Computed values

hexagonal nickel sulphide, +1.5% strain applied along the [1-100] axis by PBE => volume 13.4 Å³/atom [experimental value: unstrained NiS (P63/mmc): volume 13.71 Å³/atom (300 K, diffraction)]
ordered In0.2Ga0.4Al0.4Sb (Imm2), under biaxial strain of +1% in the (100) plane by PBE+D3(BJ) => ΔE vs. the undeformed cell 1.944 meV atom⁻¹, average in-plane stress (σxx + σyy)/2 (tensile > 0) 1.026 GPa
AgAlC2O6 (R-3) by LDA => volume 9.7 Å³/atom
CsCl-type ruthenium monosilicide by PBEsol => volume 12.4 Å³/atom
LaAsP2 (C2/m), under biaxial strain of -1.5% in the (010) plane by PBEsol => electronic DOS in a window of about ±0.2 eV centered on the Fermi energy 0.360 states/eV per atom, ΔE vs. the undeformed cell 4.032 meV atom⁻¹, average in-plane stress (σxx + σyy)/2 (tensile > 0) -2.150 GPa
KLaTi2O6 (Pmm2) by PBE => calculated minimum direct band gap 2.464 eV
Sr2PbSnO6 (C2/m) by SCAN => calculated minimum direct band gap 1.152 eV
BiSbS3 (C2), under biaxial strain of +2.4% in the (100) plane by r²SCAN => directionally averaged hole effective mass (harmonic mean) 1.093 mₑ
rock-salt NaCl (Fm-3m) by PBEsol => crystal density 2.206 g/cm³, average nearest-neighbor distance ⟨dNN⟩ 2.802 Å, cell parameter a 5.603 Å, mean bond length between the Cl site and its 6 nearest neighbours 2.802 Å [experimental value: density 2.16 g/cm³ (face-centred cubic), a = 5.6 Å (rocksalt (B1), possibly corrected for zero-point motion)]
Co3PdPt2 (P3m1) by r²SCAN => net magnetic moment μ 1.12 μB per atom
HfTi3Si4 (Pmc21) by PBE => volume 15.6 Å³/atom
half-Heusler DyNiSb by RPBE => net magnetic moment μ 1.70 μB per atom
PtNi3Si8 (Cmmm) by rev-vdW-DF2 (remark: doubtful: it includes the strain energy of another functional's geometry) => E_form -0.33 eV atom⁻¹
Lu6Co2Al (Immm) by PBE => volume 22.6 Å³/atom
Co4Ag (C2) by EAM (force field) => isotropic shear modulus μ (Hill approximation) 46.60 GPa, E_VRH 127.6 GPa, Voigt-Reuss-Hill Poisson ratio ν_VRH 0.369, polycrystalline longitudinal elastic wave velocity vl 4.945 km s⁻¹, polycrystalline shear wave velocity 2.255 km s⁻¹, θD from the mean sound velocity 326.5 K
ordered Ga0.5Al0.5BN2 (Pmm2) by LDA => E_form -0.93 eV atom⁻¹
B2 TiAl (Pm-3m) by PBE => E_form -0.27 eV atom⁻¹ [experimental value: TiAl (P4/mmm): formation enthalpy -74.5 kJ/mol]
KVSO6 (P212121), shear strain of +3.6% between the [100] and [010] directions by PET-OMAD-S (machine-learned potential) => ΔE vs. the undeformed cell 0.732 meV atom⁻¹, τ 0.452 GPa
W6AlSiC4 (P-6m2) by LDA => electronic DOS in a window of about ±0.4 eV centered on the Fermi energy 0.608 states/eV per atom
FeB-type TiSi (Pnma), +1% uniaxial strain along [010] by PET-OMat-S (machine-learned potential) (remark: without LO-TO splitting) => highest Γ-point phonon frequency 434 cm^-1
Ru2Cu (Fm-3m), on the lattice of Al2Cu by PBEsol => electronic DOS in a window of about ±0.2 eV centered on the Fermi energy 1.685 states/eV per atom, ⟨vF⟩ 3.234 10⁵ m/s
PtNiSi (Pm) by RPBE => E_form -0.58 eV atom⁻¹
3R-MoSSe by r2SCAN+rVV10 (remark: doubtful: it includes the strain energy of another functional's geometry) => E_form -0.89 eV atom⁻¹
LiBiF6 (lithium hexafluorobismuthate) (R-3) by PBEsol => cell parameter a 5.187 Å, lattice parameter c 14.05 Å, crystal density 5.021 g/cm³, average nearest-neighbor distance ⟨dNN⟩ 2.020 Å [experimental value: a = 5.18 Å (powder)]